Compound & Symmetry & Case & Method & Remark & Result & experiment \\
\hline
CuRu3Ta2Ti2 & No. 160 & - & r2SCAN meta-GGA & - & near-Fermi-level density of states (DOS, window half-width ≈ 0.4 eV) 0.636 states/eV per atom & - \\
Li3AgO4 & Pmmm & - & OFR2 & - & mean atomic volume 12.2 Å^3/atom & - \\
TiZrMgO5 & No. 12 & - & GGA-PBEsol & - & Debye temperature from elastic constants 559.0 K & - \\
WMo3Se6Te2 & Cm & Bi substituting for Se (site 1 of 3), 1 in 12 & GGA-PBEsol & doubtful: the moment doesn't fit the electron count, so bands are partly filled on this k-mesh & total spin magnetic moment of the cell 0.703 Bohr magnetons; maximum local spin moment 0.161 Bohr magnetons & - \\
Ag3YLa2Mg3 & No. 38 & - & LAK & doubtful: it includes the strain energy of another functional's geometry & ΔE_mix vs. P-62m MgLaAg and P-62m MgYAg 7.574 meV atom⁻¹ & - \\
ζ′-SnAu5 & - & Au-site Sb (Sb_{Au}) (next to 9 Au and 3 Sn), 1 in 20 & SG4 & doubtful: it includes the strain energy of another functional's geometry & ΔE_sub 0.54 eV & - \\
hexagonal GaYO3 & No. 185 & Ga-site Fe (Fe_{Ga}), 1 in 6 & evGW0@r2SCAN & doubtful & computed largest gap near EF 4.124 eV & - \\
RuFrF6 & No. 166 & - & r2SCAN meta-GGA & - & maximum local spin moment 1.839 Bohr magnetons & - \\
SnAgBaNaSe4 & No. 82 & (100) surface, 7.4 Å film & HSE06 hybrid DFT & - & ionization potential (IP) 6.03 eV & - \\
CoRuSc4 & No. 97 & (100) surface, 15.6 Å film & r2SCAN+rVV10 & - & near-Fermi-level density of states (DOS, window half-width ≈ 0.2 eV) 0.814 states/eV per atom & - \\
Sn2Si4GeC & No. 6 & - & N12 & - & mean atomic volume 20.3 Å^3/atom & - \\
In7N6As & P1 & neutral In vacancy (site 5 of 7), 28-atom cell & r2SCAN+D4 & - & near-Fermi-level density of states (DOS, window half-width ≈ 0.4 eV) 0.244 states/eV per atom & - \\
La2RhNi3Si4 & P-4m2 & neutral Si vacancy (site 1 of 3), 30-atom cell & GAM & - & near-Fermi-level density of states (DOS, window half-width ≈ 0.4 eV) 0.694 states/eV per atom & - \\
In2Cu2Sb & No. 12 & - & PET-MAD-S 1.6 (machine-learned potential) & without LO-TO splitting & highest phonon wavenumber at q = 0 (without LO–TO splitting) 214 cm-1 & - \\
In4CuAg2 & No. 12 & (100) surface, 11.9 Å film & HSE06 hybrid DFT & - & near-Fermi-level density of states (DOS, window half-width ≈ 0.2 eV) 0.294 states/eV per atom & - \\
C54 Al2Ru & - & - & SevenNet-l3i5 (machine-learned potential) & - & mean atomic volume 14.1 Å^3/atom & - \\
Ti2GeO6 & P42/mnm & (001) surface, 8.8 Å film & GGA-PBEsol & - & electron affinity (EA) 4.95 eV & - \\
NiYb2BaO5 & No. 71 & - & r2SCAN meta-GGA & doubtful & mean atomic volume 13.2 Å^3/atom & volume = 13.11 Å³/atom (diffraction) \\
SrRuRhP2 & I-4m2 & (100) surface, 5.9 Å film & HSE06 hybrid DFT & - & near-Fermi-level density of states (DOS, window half-width ≈ 0.2 eV) 0.458 states/eV per atom & - \\
VNbO5 & No. 62 & vanadium-site Au (Au_{V}), 1 in 4 & TASK & doubtful: the moment doesn't fit the electron count, so bands are partly filled on this k-mesh & total spin magnetic moment of the cell 0.500 Bohr magnetons; maximum local spin moment 0.128 Bohr magnetons & - \\
PdPt2Fe3 & No. 123 & (110) surface, 7.6 Å film & MS-PBEl & - & computed band gap 0.00 eV & - \\
Zn2NbMg & No. 123 & - & DFT-LDA & - & computed band gap 0.00 eV & - \\
BiRuO4 & No. 63 & - & rSCAN & - & magnetization M 0.18 μB per atom & - \\
SnGe2 & No. 12 & (100) surface, 18.9 Å film, hydrogen-capped & EV93 & - & ionization potential (IP) 4.08 eV & - \\